Calculated properties

Q: What does r2SCAN+rVV10 give for C$_{13}$H$_{14}$N$_2$O$_3$ [P$\bar{1}$]?
A: The theoretical least direct gap is 2.42 eV.

Task: estimate the r2SCAN meta-GGA result for RbMnPaN$_3$ [P2$_1$/m].
Answer: theoretical least direct gap 1.34 eV and theoretical band gap with spin-orbit coupling 1.33 eV

Task: estimate the HSE06 hybrid DFT result for NaCaOF [P4/mmm].
Answer: theoretical least direct gap 5.16 eV and theoretical band gap with spin-orbit coupling 5.15 eV

Task: estimate the HSE06 hybrid DFT result for Sr2NiMoO6 [I4/m].
Answer: theoretical least direct gap 3.45 eV

Q: What does HSE06 hybrid DFT give for Sr$_2$Am(PO$_4$)$_2$ [R$\bar{3}$m]?
A: The theoretical least direct gap is 2.20 eV.

Task: estimate the r2SCAN meta-GGA result for calcium tellurate (CaTeO$_4$) [P2/c].
Answer: theoretical least direct gap 2.70 eV and theoretical band gap with spin-orbit coupling 2.71 eV

Task: estimate the HSE06 hybrid DFT result for K$_2$CuGeBr$_5$ [Cmc2$_1$].
Answer: theoretical least direct gap 2.52 eV and theoretical band gap with spin-orbit coupling 2.49 eV

Q: What does HSE06 hybrid DFT give for C6H6N4O4 [Cc]?
A: The theoretical least direct gap is 2.33 eV and the theoretical band gap with spin-orbit coupling is 2.24 eV.

Q: What does HSE06 hybrid DFT give for RbTl$_2$ZnBr$_5$ [I4/mcm]?
A: The theoretical least direct gap is 3.81 eV, the theoretical band gap with spin-orbit coupling is 3.49 eV and the theoretical least direct gap with spin-orbit coupling is 3.49 eV.

Task: estimate the HSE06 hybrid DFT result for tristrontium silicate (Sr$_3$SiO$_5$) [I4/mcm].
Answer: theoretical least direct gap 5.59 eV and theoretical band gap with spin-orbit coupling 5.56 eV

Task: estimate the HSE06 hybrid DFT result for beta-K2SO4-type cesium tetrachlorozincate.
Answer: theoretical least direct gap 6.17 eV and theoretical band gap with spin-orbit coupling 6.15 eV

Q: What does HSE06 hybrid DFT give for CoPd$_2$O$_6$ [P$\bar{3}$1m]?
A: The theoretical least direct gap is 2.59 eV.

Task: estimate the HSE06 hybrid DFT result for Rb$_2$SeF$_6$ [P$\bar{3}$m1].
Answer: theoretical least direct gap 5.75 eV and theoretical band gap with spin-orbit coupling 5.37 eV

Q: What does HSE06 hybrid DFT give for BaGa$_2$O(BO$_3$)$_2$ [R32]?
A: The theoretical least direct gap is 5.77 eV and the theoretical band gap with spin-orbit coupling is 5.72 eV.

Task: estimate the HSE06 hybrid DFT result for RbAlAs$_2$O$_7$ [P$\bar{1}$].
Answer: theoretical least direct gap 5.51 eV and theoretical band gap with spin-orbit coupling 5.44 eV

Q: What does HSE06 hybrid DFT give for RbTlCdBr$_6$ [P312]?
A: The theoretical least direct gap is 2.71 eV, the theoretical band gap with spin-orbit coupling is 2.52 eV and the theoretical least direct gap with spin-orbit coupling is 2.56 eV.

Task: estimate the HSE06 hybrid DFT result for BiMnSe2Cl [C2/m].
Answer: theoretical least direct gap 2.02 eV and theoretical band gap with spin-orbit coupling 1.41 eV

Q: What does HSE06 hybrid DFT give for ordered Rb$_{0.5}$K$_{0.5}$MgP [P4mm]?
A: The theoretical least direct gap is 2.50 eV and the theoretical band gap with spin-orbit coupling is 2.41 eV.

Task: estimate the HSE06 hybrid DFT result for ScUSe$_4$ [P2/m].
Answer: theoretical least direct gap 1.77 eV

Task: estimate the r2SCAN+rVV10 result for Cs2KNbBr6 [C2/m].
Answer: theoretical least direct gap 0.60 eV

Q: What does HSE06 hybrid DFT give for Ba6HfO8 [Fm-3m]?
A: The theoretical least direct gap is 3.81 eV, the theoretical band gap with spin-orbit coupling is 3.74 eV and the theoretical least direct gap with spin-orbit coupling is 3.74 eV.

Task: estimate the r2SCAN+U result for U$_2$O$_2$Cl$_4$F [Cmmm].
Answer: theoretical least direct gap 0.11 eV and theoretical band gap with spin-orbit coupling 0.08 eV

Q: What does r2SCAN meta-GGA give for CsGa(SO4)2 [P-3]?
A: The theoretical least direct gap is 5.92 eV.

Q: What does HSE06 hybrid DFT give for gallium nitride (GaN) [P4$_2$/mnm]?
A: The theoretical least direct gap is 3.19 eV and the theoretical band gap with spin-orbit coupling is 3.19 eV.
Measurements on GaN (phase not stated) find a band gap of 3.4 eV (direct, approximate). Measurements on GaN (wurtzite, P63mc) find a band gap of 3.5 eV.

Task: estimate the HSE06 hybrid DFT result for Ca$_3$PdAs$_2$ [Pnma].
Answer: theoretical least direct gap 0.68 eV and theoretical band gap with spin-orbit coupling 0.68 eV

Task: estimate the HSE06 hybrid DFT result for Ca$_6$Bi$_3$P [P2$_1$/c].
Answer: theoretical least direct gap 1.06 eV, theoretical band gap with spin-orbit coupling 0.77 eV and theoretical least direct gap with spin-orbit coupling 0.77 eV

Task: estimate the HSE06 hybrid DFT result for PtGeSeS$_2$ [C2/m].
Answer: theoretical least direct gap 1.78 eV, theoretical band gap with spin-orbit coupling 1.72 eV and theoretical least direct gap with spin-orbit coupling 1.72 eV

Task: estimate the HSE06 hybrid DFT result for NiAlIO$_6$ [P4$_2$nm].
Answer: theoretical least direct gap 3.07 eV and theoretical band gap with spin-orbit coupling 3.05 eV

Q: What does HSE06 hybrid DFT give for hafnium oxide (HfO$_2$) [Pbca]?
A: The theoretical least direct gap is 5.66 eV, the theoretical band gap with spin-orbit coupling is 5.66 eV and the theoretical least direct gap with spin-orbit coupling is 5.66 eV.
As measured, HfO2 (amorphous) has a band gap of 5.7 eV (electron energy loss spectroscopy). As measured, HfO2 (phase not stated) has a smallest direct gap of 5.9 eV.

Task: estimate the HSE06 hybrid DFT result for Tl2PtBr4Cl2 [C2/m].
Answer: theoretical least direct gap 2.16 eV, theoretical band gap with spin-orbit coupling 1.98 eV and theoretical least direct gap with spin-orbit coupling 2.15 eV

Q: What does HSE06 hybrid DFT give for RaAm(PO$_4$)$_2$ [C2/c]?
A: The theoretical least direct gap is 2.07 eV.

Task: estimate the HSE06 hybrid DFT result for CaAl$_2$SiN$_4$ [Pmn2$_1$].
Answer: theoretical least direct gap 4.65 eV and theoretical band gap with spin-orbit coupling 4.54 eV